Ru4N3 (I4/mmm) by PBEsol (remark: doubtful) -> unit cell dimension c 8.817 Å
Co$_3$NiSi$_4$ (R3, no. 146), +1.5% uniaxial deformation along [1-100] by PBE -> unit cell dimension c 7.697 Å, ρ 6.528 g/cc, mean nearest-neighbor separation 2.329 Å, minimum first-shell distance around Si 2.316 Å, longest Si–neighbour distance in the first coordination sphere 2.796 Å, average transverse strain -0.411 %
HfZr2TiO8 (I-4), -2% uniaxial strain along [110] by PBEsol -> unit cell dimension c 10.37 Å, ρ 6.845 g/cc, mean nearest-neighbor separation 1.972 Å, minimum first-shell distance around Hf 2.027 Å, longest Hf–neighbour distance in the first coordination sphere 2.057 Å, average transverse strain 1.001 %
Pb$_3$O$_4$ (P4$_2$/mbc, no. 135), -1% uniaxial deformation along [100] by PBEsol -> unit cell dimension c 6.657 Å, ρ 8.785 g/cc, mean nearest-neighbor separation 2.189 Å, minimum first-shell distance around O 2.148 Å, longest O–neighbour distance in the first coordination sphere 2.342 Å, average transverse strain 0.484 % [experiment: unstrained Pb3O4 (P42/mbc): density 9.1 g/cm³ (298 K); unstrained Pb3O4 (minium, P42/mbc): a = 8.815, c = 6.565 Å]
TiCo$_2$Al (P4/mmm, no. 123), (110) plane strained biaxially by +3% by PBE -> unit cell dimension c 3.018 Å, mean nearest-neighbor separation 2.557 Å
CoCu$_3$ (R-3m, no. 166), (11-20) plane strained biaxially by -3% by PBEsol -> unit cell dimension c 24.04 Å, ρ 9.658 g/cc, mean nearest-neighbor separation 2.438 Å, minimum first-shell distance around Cu 2.436 Å, longest Cu–neighbour distance in the first coordination sphere 2.561 Å, strain component in the direction normal to (11-20) 2.920 %
Hf$_3$Ti$_2$N$_5$ (R-3m, no. 166), +0.5% uniaxial deformation along [11-20] by PBE -> unit cell dimension c 38.17 Å, ρ 10.61 g/cc, mean nearest-neighbor separation 2.204 Å, minimum first-shell distance around Ti 2.176 Å, longest Ti–neighbour distance in the first coordination sphere 2.200 Å, average transverse strain -0.126 %
Na$_2$Zn$_2$CSe (P4mm, no. 99), -1.2% uniaxial deformation along [001] by PBEsol (remark: doubtful) -> unit cell dimension c 6.964 Å, minimum first-shell distance around Na 2.821 Å, longest Na–neighbour distance in the first coordination sphere 3.025 Å
TiSn3S7Se (P3m1), -1.5% uniaxial strain along [11-20] by rev-vdW-DF2 -> unit cell dimension c 23.70 Å, ρ 4.362 g/cc, mean nearest-neighbor separation 2.543 Å, minimum first-shell distance around Ti 2.420 Å, longest Ti–neighbour distance in the first coordination sphere 2.573 Å, average transverse strain 0.431 %
MgZn$_5$O$_6$ (P31m, no. 157), (10-10) plane strained biaxially by +1% by PBE -> unit cell dimension c 5.329 Å, ρ 4.978 g/cc, mean nearest-neighbor separation 2.001 Å, minimum first-shell distance around O 1.992 Å, longest O–neighbour distance in the first coordination sphere 2.022 Å, strain component in the direction normal to (10-10) -1.018 %
TaRu2Al (P4/mmm), -0.75% uniaxial strain along [100] by PBE -> unit cell dimension c 6.106 Å, ρ 11.54 g/cc, mean nearest-neighbor separation 2.667 Å, minimum first-shell distance around Ru 2.658 Å, longest Ru–neighbour distance in the first coordination sphere 3.123 Å, average transverse strain 0.192 %
VReIr6 (P-6m2), +0.75% biaxial strain in the (10-10) plane by PBE -> unit cell dimension c 4.410 Å, ρ 19.98 g/cc, mean nearest-neighbor separation 2.712 Å, minimum first-shell distance around V 2.711 Å, longest V–neighbour distance in the first coordination sphere 2.767 Å, strain component in the direction normal to (10-10) -0.476 %
Sr$_2$TiVO$_6$ (P4/mmm, no. 123), (100) plane strained biaxially by +1.6% by PBE -> unit cell dimension c 3.961 Å, ρ 5.040 g/cc, mean nearest-neighbor separation 2.112 Å, minimum first-shell distance around Sr 2.739 Å, longest Sr–neighbour distance in the first coordination sphere 2.810 Å, strain component in the direction normal to (100) -0.970 %
LiOsO$_3$ (R-3c, no. 167), (10-10) plane strained biaxially by +3% by PBEsol -> unit cell dimension c 13.40 Å, ρ 8.081 g/cc, mean nearest-neighbor separation 1.932 Å, minimum first-shell distance around Li 1.927 Å, longest Li–neighbour distance in the first coordination sphere 1.955 Å, strain component in the direction normal to (10-10) -2.619 % [experiment: unstrained LiOsO3 (centrosymmetric R-3c): a = 5.07, c = 13.224 Å (300 K, neutron diffraction)]
Cd2ZnS3 (I-4m2), +3% uniaxial strain along [100] by r2SCAN -> unit cell dimension c 16.97 Å, ρ 4.540 g/cc, mean nearest-neighbor separation 2.455 Å, minimum first-shell distance around Cd 2.537 Å, longest Cd–neighbour distance in the first coordination sphere 2.544 Å, average transverse strain -1.019 %
Ru$_7$B$_3$ (P6$_3$mc, no. 186), (10-10) plane strained biaxially by +2% by r2SCAN -> unit cell dimension c 4.805 Å, ρ 10.57 g/cc, mean nearest-neighbor separation 2.141 Å, minimum first-shell distance around Ru 2.123 Å, longest Ru–neighbour distance in the first coordination sphere 2.252 Å, strain component in the direction normal to (10-10) -1.775 % [experiment: unstrained Ru7B3 (P63mc): density 10.789 g/cm³ (X-ray); unstrained Ru7B3 (hexagonal Ru7B3, P63mc): a = 7.467, c = 4.713 Å (X-ray diffraction)]